Simulation summary

Formula  Symmetry  lab value  Method  Result
V₂Pt₃S₈  No. 55  -  HSE06 hybrid DFT  theoretical direct gap E_g^dir 0.97 eV; theoretical band-gap energy (incl. SOC) 0.76 eV; theoretical smallest direct gap including spin–orbit coupling (SOC) 0.97 eV
USCl₃  No. 74  -  r2SCAN+rVV10  theoretical direct gap E_g^dir 1.18 eV; theoretical band-gap energy (incl. SOC) 0.90 eV
Pu₃TeBr₇  No. 156  -  r2SCAN+rVV10  theoretical direct gap E_g^dir 0.93 eV; theoretical band-gap energy (incl. SOC) 0.74 eV
Si2As2O7  P-1  -  HSE06 hybrid DFT  theoretical direct gap E_g^dir 6.02 eV; theoretical band-gap energy (incl. SOC) 6.02 eV
CuCs₂Cl₇  No. 139  -  r2SCAN+rVV10  theoretical direct gap E_g^dir 0.95 eV
CsAcSnS4  P21/m  -  HSE06 hybrid DFT  theoretical direct gap E_g^dir 3.43 eV; theoretical band-gap energy (incl. SOC) 3.32 eV; theoretical smallest direct gap including spin–orbit coupling (SOC) 3.42 eV
Cs₃HF₂  No. 164  -  HSE06 hybrid DFT  theoretical direct gap E_g^dir 4.64 eV; theoretical band-gap energy (incl. SOC) 4.29 eV
CrAlGaF₆  No. 5  -  HSE06 hybrid DFT  theoretical direct gap E_g^dir 4.33 eV
TaUO₅  No. 17  -  HSE06 hybrid DFT  theoretical direct gap E_g^dir 3.18 eV
NiMgAgCl₆  No. 15  -  HSE06 hybrid DFT  theoretical direct gap E_g^dir 0.64 eV
Zn₃GdN₃  No. 194  -  HSE06 hybrid DFT  theoretical direct gap E_g^dir 1.80 eV
PuCaCs₂Cl₆  No. 225  -  HSE06 hybrid DFT  theoretical direct gap E_g^dir 1.55 eV
FeInAs₂O₈  No. 119  -  HSE06 hybrid DFT  theoretical direct gap E_g^dir 3.90 eV
BiSnF5  C2/c  -  HSE06 hybrid DFT  theoretical direct gap E_g^dir 4.20 eV; theoretical band-gap energy (incl. SOC) 3.32 eV; theoretical smallest direct gap including spin–orbit coupling (SOC) 3.34 eV
Pu₂H₄Se  No. 166  -  HSE06 hybrid DFT  theoretical direct gap E_g^dir 2.56 eV
MoInPbF₆  No. 163  -  HSE06 hybrid DFT  theoretical direct gap E_g^dir 3.16 eV
LiCuSO₅H  No. 11  -  HSE06 hybrid DFT  theoretical direct gap E_g^dir 4.29 eV
TiZr₂Ba₃O₉  No. 164  -  HSE06 hybrid DFT  theoretical direct gap E_g^dir 4.25 eV; theoretical band-gap energy (incl. SOC) 4.04 eV
Bi₂Mg₂Yb  No. 164  band gap = 0.3 eV (powder, thermal gap from Arrhenius fit of intrinsic resistivity)  HSE06 hybrid DFT  theoretical direct gap E_g^dir 0.83 eV; theoretical band-gap energy (incl. SOC) 0.23 eV; theoretical smallest direct gap including spin–orbit coupling (SOC) 0.28 eV
RaFeO3  R3m  -  HSE06 hybrid DFT  theoretical direct gap E_g^dir 2.05 eV; theoretical band-gap energy (incl. SOC) 1.96 eV
KRuH2Br8  C2/m  -  HSE06 hybrid DFT  theoretical direct gap E_g^dir 0.87 eV
SrNi₂As₂O₈  No. 148  -  HSE06 hybrid DFT  theoretical direct gap E_g^dir 4.82 eV
AlHgSeBr  No. 156  -  HSE06 hybrid DFT  theoretical direct gap E_g^dir 2.74 eV; theoretical band-gap energy (incl. SOC) 2.19 eV; theoretical smallest direct gap including spin–orbit coupling (SOC) 2.72 eV
ReNa₂O₃  No. 193  -  HSE06 hybrid DFT  theoretical direct gap E_g^dir 2.96 eV; theoretical band-gap energy (incl. SOC) 2.89 eV; theoretical smallest direct gap including spin–orbit coupling (SOC) 2.90 eV
enargite Cu₃AsS₄  -  smallest direct gap = 1.44 eV (optical and photocurrent spectra), band gap = 1.24 eV  HSE06 hybrid DFT  theoretical direct gap E_g^dir 0.95 eV; theoretical band-gap energy (incl. SOC) 0.94 eV; theoretical smallest direct gap including spin–orbit coupling (SOC) 0.94 eV
C₁₅H₁₃ClO₅  No. 2  -  HSE06 hybrid DFT  theoretical direct gap E_g^dir 3.25 eV; theoretical band-gap energy (incl. SOC) 3.22 eV
indium phosphide  No. 136  InP (F-43m): band gap = 1.35 eV (300 K); InP (phase not stated): band gap = 1.4 eV (77 K, optical)  HSE06 hybrid DFT  theoretical direct gap E_g^dir 1.55 eV; theoretical band-gap energy (incl. SOC) 1.52 eV
ZnSr₂O₃  No. 71  -  HSE06 hybrid DFT  theoretical direct gap E_g^dir 2.47 eV; theoretical band-gap energy (incl. SOC) 2.41 eV
Yb₂SI₂  No. 166  -  r2SCAN+rVV10  theoretical direct gap E_g^dir 0.19 eV; theoretical band-gap energy (incl. SOC) 0.00 eV
C8H8Cd2N16  P21/c  -  HSE06 hybrid DFT  theoretical direct gap E_g^dir 2.75 eV; theoretical band-gap energy (incl. SOC) 2.75 eV
CH6N5NaO3  C2/c  -  HSE06 hybrid DFT  theoretical direct gap E_g^dir 5.01 eV; theoretical band-gap energy (incl. SOC) 5.01 eV
SnInSrH  No. 156  -  HSE06 hybrid DFT  theoretical direct gap E_g^dir 1.21 eV; theoretical band-gap energy (incl. SOC) 0.57 eV; theoretical smallest direct gap including spin–orbit coupling (SOC) 1.00 eV